DFT results

crystal, space group, method, volume [A^3/atom], experiment
Ba3BeZn2Si3, No. 189, r²SCAN, 26, -
RbCoBr3, No. 221, r²SCAN+U, 29, -
NaLaI4, No. 10, HSE06+D3, 39, -
NaCaBi, F-43m, HSEsol, 34, -
β-NaAlO2, -, r²SCANh, 12, -
RbSrBi, P4/nmm, r²SCAN, 49, -
Cu2V2O7, No. 12, GGA-PBEsol, 15, Cu2V2O7 (Fdd2): volume 12.67 Å³/atom (diffraction)
Rb2Sr4PbBi2, No. 139, r²SCAN, 47, -